First-principles data

crystal	symmetry	case	measured	functional	remark	result
Li2Ni9Si3O16	Cm	-	-	DFT-r2SCAN	-	E$_f$ -1.82 eV per atom
LiYGe2Se4	Cm	(22-1) surface	-	DFT-r2SCAN	-	surface energy per unit area 0.35 J/m2
Au$_4$Pt	I4/m	(110)-oriented surface	-	DFT-r2SCAN	-	surface energy per unit area 1.21 J/m2
Mg6Pd3Sn	C2/c	(111) surface	-	DFT-r2SCAN	-	surface energy per unit area 0.97 J/m2
Cr$_2$AlGa$_2$La$_3$O$_{12}$	I$\bar{4}$2d	-	-	DFT-r2SCAN	without scattering by spins	lattice contribution to the thermal conductivity along a at 300 K (Boltzmann transport, r2SCAN functional) 8.42 W m-1 K-1; lattice thermal conductivity along the b axis at 300 K (BTE, r2SCAN) 8.42 W m-1 K-1; lattice contribution to the c-axis thermal conductivity at 300 K from Boltzmann transport theory at the r2SCAN level 8.74 W m-1 K-1; lattice contribution to the thermal conductivity at 300 K (directional average, single isotope per element, r2SCAN + BTE) 8.53 W m-1 K-1; LTC in the direction of easiest heat flow at 300 K from the phonon Boltzmann equation at the r2SCAN level 8.74 W m-1 K-1
In$_2$GeO$_2$N$_2$	Imma	-	-	r2SCAN+rVV10	-	bulk modulus 186 GPa
NbHoB$_4$	P6/mmm	-	-	phonons alone in PBEsol, at 300 K	-	electron λ$_{mfp}$(300 K) 25.9 nm
Mo$_2$Hg$_2$O$_7$	P$\bar{1}$	-	-	DFT-r2SCAN	-	D$_{calc}$ 6.74 g cm⁻³; energy relative to the most stable decomposition products 41 meV/atom; E$_{coh}$ per atom 4.51 eV per atom
AlB2-type YB2	P6/mmm	spin-orbit: if heavy	-	phonons alone in r2SCAN, at 300 K	-	phonon-limited electrical resistivity at 300 K (r2SCAN, including any spin-orbit correction) 14.57 μΩ-cm; conduction-electron mean free path at 300 K calculated with r2SCAN plus any correction for spin-orbit interaction 9.7 nm
YCaC$_4$	I4$_1$/amd	-	-	DFT-r2SCAN	-	minimum plasma frequency over polarization directions 3.16 eV; ratio of the second-largest to the largest principal plasma energy 1; solar absorptance α$_s$ (flat surface) 36 %; luminous transmittance in daylight (10 nm film) 92 %; localized surface plasmon resonance quality factor −ε$_1$/ε$_2$ at 633 nm 3.18; reflectance at 633 nm 76 %
Sc$_2$CO	R$\bar{3}$m	-	-	r2SCAN+rVV10	-	total magnetic moment per atom 0.00 μB per atom
AuCa$_3$N	R$\bar{3}$c	-	-	DFT-r2SCAN	-	total magnetic moment per atom 0.00 μB per atom
HfSi$_3$	Cmcm	-	-	DFT-r2SCAN	-	E$_f$ -0.31 eV per atom
PtIrCo$_4$	P4/mmm	-	-	DFT-r2SCAN	-	maximum magnetic moment on an individual atom 2.20 Bohr magnetons; saturation magnetic polarisation J$_s$ 1.49 T; spin polarization ratio at the Fermi energy (absolute value) 70 %; lowest energy among non-FM spin configurations, referenced to FM 19 meV per magnetic atom
Ca3Pd3Al	Cmcm	-	-	DFT-r2SCAN	-	bulk modulus 61 GPa
GaBeB	F$\bar{4}$3m	temperature: 300, mass of: Be, mass: 2.0	-	Boltzmann equation in PET-MAD, on a structure that the potential relaxed and DFT didn't, with Be's mass set to 2	-	average lattice thermal conductivity at 300 K from the Boltzmann transport equation (machine-learned potential, mass of one element changed) 38.78 W m-1 K-1; maximum directional κ$_{lat}$ at T = 300 K from the phonon BTE with an ML potential and an artificial mass for one element 38.78 W m-1 K-1; Boltzmann-transport lattice thermal conductivity κ$_l$ along the poorest-conducting direction at 300 K from a machine-learned force field after mass substitution on one element 38.78 W m-1 K-1; ratio of maximum to minimum directional lattice thermal conductivity at 300 K from the Boltzmann transport equation with a machine learning potential and a modified atomic mass for one element 1.00; directionally averaged lattice thermal conductivity of the isotopically pure crystal at 300 K from the Boltzmann transport equation using a machine-learned interatomic potential, with a modified mass for one element 46.42 W m-1 K-1; MLIP-BTE average phonon linewidth normalized by frequency at 300 K with mass substitution on one element 1.54 %
Nb3W	Cmme	-	-	DFT-r2SCAN	-	D$_{calc}$ 11.02 g cm⁻³; energy relative to the most stable decomposition products 26 meV/atom; E$_{coh}$ per atom 6.82 eV per atom; N(E$_F$) 1.10 per eV per atom
Rb4K4Pt	I4/m	-	-	DFT-r2SCAN	the magnetic order is undecided	total magnetic moment per atom 0.00 μB per atom
Ho$_4$Sb$_3$	I$\bar{4}$3d	-	-	r2SCAN with the coupling to phonons	-	γ (r2SCAN) 24.78 mJ/(mol K²)
MnGe$_2$O$_6$	Pnnm	-	-	DFT-HSE06	-	calculated E$_g$^dir 2.98 eV; calculated electronic band gap E$_g$ with SOC included 2.97 eV; D$_{calc}$ 5.92 g cm⁻³; energy relative to the most stable decomposition products 0 meV/atom
Be$_5$ZnO$_6$	P31m	-	-	DFT-r2SCAN	-	energy relative to the most stable decomposition products 39 meV/atom
ZnSiSe3	I-42d	(101) surface	-	r2SCAN+rVV10	may be polar	surface energy per unit area 0.65 J/m2
GeI$_2$	R$\bar{3}$m	-	GeI2 (P-3m1): band gap 2.59 eV (optical measurement)	rev-vdW-DF2	-	calculated E$_g$^dir 1.93 eV
Bi$_2$O$_5$Te	C2	-	Bi2O5Te (Aem2): band gap 3.21 eV	DFT-HSE06	-	calculated band gap E$_g$ 3.11 eV